Computed values

GaAl2BN4 in Pm, at 3 GPa by PET-OMat-S (machine-learned potential) => volume per atom 9.5 Å³/atom
LaHg2 in P6/mmm, -1% biaxial strain in the (0001) plane by DFT (PBEsol) => volume per atom 25.2 Å³/atom [observed: unstrained LaHg2 (P6/mmm): volume 25.83 Å³/atom (diffraction)]